Calculations on MnAlPb (P4/nmm, No. 129) with PET-OMat-S (machine-learned potential) yield a G_Hill of 32.63 GPa, a Hill-averaged Young's modulus of 78.45 GPa, an elastic constant C11 of 78.62 GPa, an elastic constant C12 of 41.13 GPa, an elastic constant C13 of 17.69 GPa and an elastic constant C33 of 85.80 GPa.
With PET-OMat-S (machine-learned potential), we obtain for Cr₃Co₄Sn₂ (P3̄m1, No. 164) (remark: not the ground state) a G_Hill of 58.29 GPa, a Hill-averaged Young's modulus of 155.9 GPa, an elastic constant C11 of 260.1 GPa, an elastic constant C12 of 114.0 GPa, an elastic constant C13 of 96.04 GPa and an elastic constant C33 of 303.6 GPa.
Calculations on Nb₆Mo₅Ti (Immm, No. 71) with PET-OMat-S (machine-learned potential) yield a G_Hill of 42.27 GPa, a Hill-averaged Young's modulus of 118.2 GPa, a VRH Poisson's ratio of 0.398, a longitudinal acoustic velocity (polycrystalline average) of 5.324 km s⁻¹, a v_t (polycrystal) of 2.188 km s⁻¹ and a Debye temperature from elastic wave velocities of 286.7 K.
With SevenNet-l3i5 (machine-learned potential), we obtain for Hf₂MnSe₄ (C2/m, No. 12) a G_Hill of 32.62 GPa, a Hill-averaged Young's modulus of 83.54 GPa, a VRH Poisson's ratio of 0.281, a longitudinal acoustic velocity (polycrystalline average) of 3.654 km s⁻¹, a v_t (polycrystal) of 2.018 km s⁻¹ and a Debye temperature from elastic wave velocities of 240.5 K.
With WC, we obtain for rutile hafnium oxide a G_Hill of 104.3 GPa, a Hill-averaged Young's modulus of 272.2 GPa, an elastic constant C11 of 284.3 GPa, an elastic constant C12 of 210.4 GPa and an elastic constant C13 of 161.3 GPa. When HfO2 (P21/c) is measured, the shear modulus is 109.2 GPa (powder, sonic resonance at room temperature). When HfO2 (monoclinic, P21/c) is measured, the Young's modulus is 246 GPa (ceramic, 298 K).
Calculations on LiAuCl₂ (R3̄m, No. 166) with SevenNet-0 (machine-learned potential) yield a G_Hill of 4.39 GPa, a Hill-averaged Young's modulus of 12.11 GPa, an elastic constant C11 of 17.96 GPa, an elastic constant C12 of 6.95 GPa, an elastic constant C13 of 16.39 GPa and an elastic constant C33 of 75.51 GPa.
With MACE-MPA-0 (machine-learned potential), we obtain for SrLaGa₈ (C2/m, No. 12) a G_Hill of 22.21 GPa, a Hill-averaged Young's modulus of 57.69 GPa, a VRH Poisson's ratio of 0.299, a longitudinal acoustic velocity (polycrystalline average) of 3.557 km s⁻¹, a v_t (polycrystal) of 1.905 km s⁻¹ and a Debye temperature from elastic wave velocities of 228.6 K.
Calculations on LiVPtZn (F4̄3m, No. 216) with PBEsol yield a G_Hill of 71.53 GPa, a Hill-averaged Young's modulus of 186.5 GPa, an elastic constant C11 of 201.3 GPa, an elastic constant C12 of 136.5 GPa, an elastic constant C44 of 120.6 GPa and a VRH Poisson's ratio of 0.303.
With PET-OMat-S (machine-learned potential), we obtain for Mn₁₂Ge₅ (R32, No. 155) a G_Hill of 52.71 GPa, a Hill-averaged Young's modulus of 131.9 GPa, an elastic constant C11 of 201.5 GPa, an elastic constant C12 of 84.53 GPa, an elastic constant C13 of 44.45 GPa and an elastic constant C33 of 105.3 GPa.
Calculations on Co₄Ag₃Al (Cm, No. 8) with MACE-MPA-0 (machine-learned potential) yield a G_Hill of 38.51 GPa, a Hill-averaged Young's modulus of 103.9 GPa, a VRH Poisson's ratio of 0.349, a longitudinal acoustic velocity (polycrystalline average) of 4.366 km s⁻¹, a v_t (polycrystal) of 2.104 km s⁻¹ and a Debye temperature from elastic wave velocities of 292.2 K.
Calculations on Ca₃Sn₂GeF₁₈ (R32, No. 155) with PET-MAD-S 1.6 (machine-learned potential) yield a G_Hill of 20.11 GPa, a Hill-averaged Young's modulus of 51.32 GPa, an elastic constant C11 of 50.21 GPa, an elastic constant C12 of 22.52 GPa, an elastic constant C13 of 33.82 GPa and an elastic constant C33 of 81.28 GPa.
With PET-OMat-S (machine-learned potential), we obtain for Ba₃SnBr₂ (Immm, No. 71) a G_Hill of 9.24 GPa, a Hill-averaged Young's modulus of 23.39 GPa, a VRH Poisson's ratio of 0.266, a longitudinal acoustic velocity (polycrystalline average) of 2.541 km s⁻¹, a v_t (polycrystal) of 1.433 km s⁻¹ and a Debye temperature from elastic wave velocities of 136.0 K.
With PET-OMAD-S (machine-learned potential), we obtain for HfNbCSb (P3̄m1, No. 164) a G_Hill of 81.15 GPa, a Hill-averaged Young's modulus of 208.3 GPa, an elastic constant C11 of 243.8 GPa, an elastic constant C12 of 105.1 GPa, an elastic constant C13 of 123.0 GPa and an elastic constant C33 of 256.2 GPa.
With PET-MAD-S 1.6+D3(BJ) (machine-learned potential), we obtain for CsMg₂Cd₂As₃ (Pmmm, No. 47) a G_Hill of 21.87 GPa, a Hill-averaged Young's modulus of 53.56 GPa, a structural energy difference relative to the P4̄m2 form of -1.34 meV per atom, a VRH Poisson's ratio of 0.225, a longitudinal acoustic velocity (polycrystalline average) of 3.532 km s⁻¹ and a v_t (polycrystal) of 2.105 km s⁻¹.
With PET-MAD-S 1.6 (machine-learned potential), we obtain for LiAlSnSe₄ (I4̄, No. 82) a G_Hill of 15.30 GPa, a Hill-averaged Young's modulus of 38.28 GPa, an elastic constant C11 of 38.17 GPa, an elastic constant C12 of 11.04 GPa, an elastic constant C13 of 24.43 GPa and an elastic constant C33 of 43.38 GPa.
With MACE-MPA-0 (machine-learned potential), we obtain for Fe₅Co₆In (Immm, No. 71) a G_Hill of 94.09 GPa, a Hill-averaged Young's modulus of 242.9 GPa, a VRH Poisson's ratio of 0.291, a longitudinal acoustic velocity (polycrystalline average) of 6.143 km s⁻¹, a v_t (polycrystal) of 3.337 km s⁻¹ and a Debye temperature from elastic wave velocities of 480.9 K.
Calculations on In₃AlSb₃P (P3m1, No. 156) with PET-OMAD-S (machine-learned potential) yield a G_Hill of 22.08 GPa, a Hill-averaged Young's modulus of 57.35 GPa, an elastic constant C11 of 76.60 GPa, an elastic constant C12 of 35.02 GPa, an elastic constant C13 of 27.44 GPa and an elastic constant C33 of 94.04 GPa.
With SevenNet-0 (machine-learned potential), we obtain for SrTe₃ (P4̄2₁m, No. 113) (remark: doubtful) a G_Hill of 11.11 GPa, a Hill-averaged Young's modulus of 29.57 GPa, an elastic constant C11 of 38.58 GPa, an elastic constant C12 of 25.10 GPa, an elastic constant C13 of 21.88 GPa and an elastic constant C33 of 47.64 GPa.
With PET-OMAD-S (machine-learned potential), we obtain for ZrTa₃Ga₂ (Fmm2, No. 42) a G_Hill of 90.05 GPa, a Hill-averaged Young's modulus of 226.8 GPa, a VRH Poisson's ratio of 0.259, a longitudinal acoustic velocity (polycrystalline average) of 4.724 km s⁻¹, a v_t (polycrystal) of 2.693 km s⁻¹ and a Debye temperature from elastic wave velocities of 344.9 K.
Calculations on Cs₂NaMnH₆ (P3̄m1, No. 164) with MACE-MPA-0 (machine-learned potential) yield a G_Hill of 9.31 GPa, a Hill-averaged Young's modulus of 24.48 GPa, an elastic constant C11 of 39.57 GPa, an elastic constant C12 of 16.62 GPa, an elastic constant C13 of 6.59 GPa and an elastic constant C33 of 59.86 GPa.
With PBEsol, we obtain for LaAsO4 (I41/amd) a G_Hill of 36.40 GPa, a Hill-averaged Young's modulus of 98.94 GPa, an elastic constant C11 of 199.0 GPa, an elastic constant C12 of 38.86 GPa and an elastic constant C13 of 85.42 GPa.
Calculations on CaNiN (calcium nickel nitride) (P4₂/mmc, No. 131) with PET-OMat-S (machine-learned potential) yield a G_Hill of 57.41 GPa, a Hill-averaged Young's modulus of 146.7 GPa, an elastic constant C11 of 292.9 GPa, an elastic constant C12 of 56.99 GPa, an elastic constant C13 of 48.63 GPa and an elastic constant C33 of 148.2 GPa.
Calculations on Y₃CuS₆ (P1̄, No. 2) with PBEsol yield a G_Hill of 25.92 GPa, a Hill-averaged Young's modulus of 68.50 GPa, a VRH Poisson's ratio of 0.322, a longitudinal acoustic velocity (polycrystalline average) of 4.911 km s⁻¹, a v_t (polycrystal) of 2.519 km s⁻¹ and a Debye temperature from elastic wave velocities of 303.3 K.
With PET-OMat-S (machine-learned potential), we obtain for LaFeGa₅ (P4/mmm, No. 123) (remark: not the ground state) a G_Hill of 49.86 GPa, a Hill-averaged Young's modulus of 121.9 GPa, an elastic constant C11 of 142.5 GPa, an elastic constant C12 of 23.87 GPa, an elastic constant C13 of 48.96 GPa and an elastic constant C33 of 130.1 GPa.
With GAM, we obtain for Sr₆CTeCl₆ (P4/mmm, No. 123) a G_Hill of 17.62 GPa, a Hill-averaged Young's modulus of 44.11 GPa, an elastic constant C11 of 66.61 GPa, an elastic constant C12 of 10.20 GPa, an elastic constant C13 of 11.12 GPa and an elastic constant C33 of 68.66 GPa.
Calculations on La₂Zn₅Al₃ (P4̄m2, No. 115) with r2SCAN yield a G_Hill of 42.88 GPa, a Hill-averaged Young's modulus of 108.2 GPa, an elastic constant C11 of 134.9 GPa, an elastic constant C12 of 33.64 GPa, an elastic constant C13 of 58.45 GPa and an elastic constant C33 of 110.4 GPa.
With SevenNet-0+D3(BJ) (machine-learned potential), we obtain for C₇H₄BrNS (P2₁, No. 4) a G_Hill of 3.89 GPa, a Hill-averaged Young's modulus of 10.55 GPa and a VRH Poisson's ratio of 0.356.
With r2SCAN, we obtain for BaScGeF (P4/nmm) a G_Hill of 22.96 GPa, a Hill-averaged Young's modulus of 58.41 GPa, an elastic constant C11 of 92.95 GPa, an elastic constant C12 of 20.85 GPa and an elastic constant C13 of 31.15 GPa.
With PET-OMAD-S (machine-learned potential), we obtain for Lu₅Se₄S (I4/mmm, No. 139) a G_Hill of 25.31 GPa, a Hill-averaged Young's modulus of 67.85 GPa, an elastic constant C11 of 106.7 GPa, an elastic constant C12 of 82.21 GPa, an elastic constant C13 of 38.74 GPa and an elastic constant C33 of 110.5 GPa.
With PET-OMAD-S (machine-learned potential), we obtain for MgNbPt₂ (P4/mmm, No. 123) a G_Hill of 81.23 GPa, a Hill-averaged Young's modulus of 208.9 GPa, an elastic constant C11 of 262.8 GPa, an elastic constant C12 of 93.79 GPa, an elastic constant C13 of 128.3 GPa and an elastic constant C33 of 235.3 GPa.
With PET-OMat-S (machine-learned potential), we obtain for Nb3WAl2C2 (P3m1) a G_Hill of 100.3 GPa, a Hill-averaged Young's modulus of 252.1 GPa, an elastic constant C11 of 288.9 GPa, an elastic constant C12 of 80.98 GPa, an elastic constant C13 of 135.1 GPa and an elastic constant C33 of 275.8 GPa.
With MACE-MPA-0 (machine-learned potential), we obtain for Lu₂ScAlO₆ (C2/m, No. 12) a G_Hill of 38.36 GPa, a Hill-averaged Young's modulus of 107.0 GPa, a VRH Poisson's ratio of 0.395, a longitudinal acoustic velocity (polycrystalline average) of 5.389 km s⁻¹, a v_t (polycrystal) of 2.244 km s⁻¹ and a Debye temperature from elastic wave velocities of 336.9 K.